DFT results

r2SCAN predicts that Mn4Rh4Ir3RuSi4 (space group P-43m, #215) has a density of states within about 0.4 eV of the Fermi level of 0.230 states/eV per atom, a spin polarisation near the Fermi level of 74.23 % and a largest spin moment on one atom of 3.798 μB.
As measured, LiFeO2 (tetragonal, I41/amd) has an ordered moment of 4.5 μB (for Fe, 77 K). HSE06 gives LiFeO2 (space group I41/amd, #141) (AFM ↑↓↑↓) (remark: doubtful) a largest spin moment on one atom of 4.224 μB.
HSE06 gives Ni5GaP (space group P4/mmm) a volume of 11.2 Å³ per atom.
GFN1-xTB (tight binding) gives Pb3HgTe4 (space group P4/mmm, #123) (at a pressure of 2 GPa) a volume of 28.9 Å³ per atom.
r2SCAN predicts that SnBiTe3 (space group P21/m, #11) has a formation energy of -0.21 eV per atom.
r2SCAN gives a two-dimensional crystal of ordered PbS0.5Se0.5 (biaxial strain ε_∥ = -0.8%) (remark: doubtful) an electron affinity of 2.65 eV.
MACE-MPA-0 (machine-learned potential) gives Y6WS12 (space group R-3, #148) (ε_biax = -2.4% in the (0001) plane, all other strains zero) an energy relative to the unstrained cell of 13.28 meV/atom and a mean in-plane stress, positive in tension of -3.974 GPa.
PBEsol predicts that Hf3Mo2C2N3 (space group R3m, #160) has a density of 11.81 g/cm³, a mean distance to the nearest neighbour of 2.192 Å, a lattice constant a of 3.199 Å, a lattice constant c of 37.73 Å and a mean distance from the Mo site to its 6 nearest neighbours of 2.209 Å.
PBEsol+DMFT predicts that VGe2 (space group P6222, #180) ((0001)-plane biaxial strain: +1%) has a largest lasting moment of a d shell in the paramagnet of 0.305 μB, a largest instantaneous moment of a d shell of 1.917 μB and a mass enhancement of the quasiparticles of 1.306.
r²SCAN+D3(BJ) gives InSeF (space group C2/m, #12) a volume of 21.2 Å³ per atom.
r2SCAN gives Co4Pd (space group R-3m, #166) (FM) a magnetic moment of 1.54 μB per atom.
HSE06+BSE gives Ga2AlB2N5 (space group R3m, #160) (at a pressure of 6 GPa) a refractive index at 589 nm with excitons of 2.295.
HSEsol predicts that AuCu4In (space group Cmmm, #65) (same cell size and shape as AuAg4In) has a computed band gap of 0.00 eV.
r²SCAN+SOC gives a sheet of HfTaS2Se2 a density of states within about 0.2 eV of the Fermi level of 0.347 states/eV per atom.
TPSS predicts that Cs2KInF6 (space group Fm-3m) (on the lattice of Cs2KNiF6) has a computed smallest direct gap of 6.736 eV.
HSE06 predicts that In3AlAs2Sb2 (space group Amm2, #38) (same cell size and shape as In3AlP2Sb2) has a computed band gap of 0.66 eV.
SevenNet-l3i5 (machine-learned potential) predicts that CaRhO (space group P42/mmc, #131) has a shear modulus (Hill average) of 26.36 GPa, a Young's modulus (Hill average) of 69.94 GPa, an elastic constant C11 of 182.5 GPa, an elastic constant C12 of 63.90 GPa, an elastic constant C13 of 20.50 GPa and an elastic constant C33 of 87.38 GPa.
PBEsol predicts that BaMgAu2Zn (space group C2, #5) has a computed band gap of 0.00 eV.
r²SCAN-L predicts that Y2Sc2O (space group P4/mmm, #123) (at a pressure of 2 GPa) has a density of states within about 0.2 eV of the Fermi level of 1.084 states/eV per atom.
r²SCAN+D3(BJ) gives C2H14F4O5TeZr (space group P-1) (remark: doubtful) a hole mass (harmonic mean over directions) of 7.415 m_e.
r2SCAN predicts that fcc Ir (ε_biax = +3% in the (110) plane, all other strains zero) has a mean distance to the nearest neighbour of 2.724 Å, a shortest distance from Ir to its first shell of neighbours of 2.724 Å and a longest distance from Ir to its first shell of neighbours of 2.806 Å.
PBEsol gives Ta4Pt5Pd (space group P4/mmm, #123) (+4.5% uniaxial strain parallel to [100]) a density of states within about 0.2 eV of the Fermi level of 0.758 states/eV per atom and a uniaxial stress, positive in tension of 10.12 GPa.
HSE06 gives CaCoNiSi2 (space group Imma, #74) a computed band gap of 0.00 eV.
SevenNet-l3i5 (machine-learned potential) predicts that B4P3Sb (space group Amm2, #38) has an elastic Debye temperature of 673.7 K.
In experiments on ZnS (phase not stated), the hole mass is 0.58 m_e. PBEsol gives 10H-ZnS (space group P63mc) a hole mass (harmonic mean over directions) of 0.389 m_e.
PET-OMat-S (machine-learned potential) gives SrNiPdSi (space group P63mc, #186) a shear modulus (Hill average) of 24.53 GPa, a Young's modulus (Hill average) of 65.78 GPa, an energy relative to the R3m structure of -0.76 meV/atom, a Poisson's ratio (Hill average) of 0.341, a longitudinal speed of sound in a polycrystal of 4.176 km/s and a transverse speed of sound in a polycrystal of 2.053 km/s.
rMGGAC gives TlSbTe2 (space group R3m, #160) (remark: doubtful: the gap is so narrow that the bands may be crossed or inverted) a computed smallest direct gap of 0.450 eV.
OFR2 predicts that Pt3CuAl3 (space group R3m) has a density of states within about 0.2 eV of the Fermi level of 0.443 states/eV per atom.
LDA predicts that YSc2InN (space group P4/mmm, #123) has a density of states within about 0.2 eV of the Fermi level of 0.474 states/eV per atom.
Experimentally, Be3N2 (Ia-3) has a band gap of 3.8 eV (film, ellipsometry). DD-r²SCANH predicts that Be3N2 (space group P63/mmc, #194) has a computed smallest direct gap of 7.074 eV.
PBEsol gives CsNaGeF6 (space group P312, #149) (remark: doubtful) a hole mass (harmonic mean over directions) of 3.806 m_e.
RS-DDH predicts that CsBaP (space group F-43m, #216) has a computed band gap of 1.58 eV.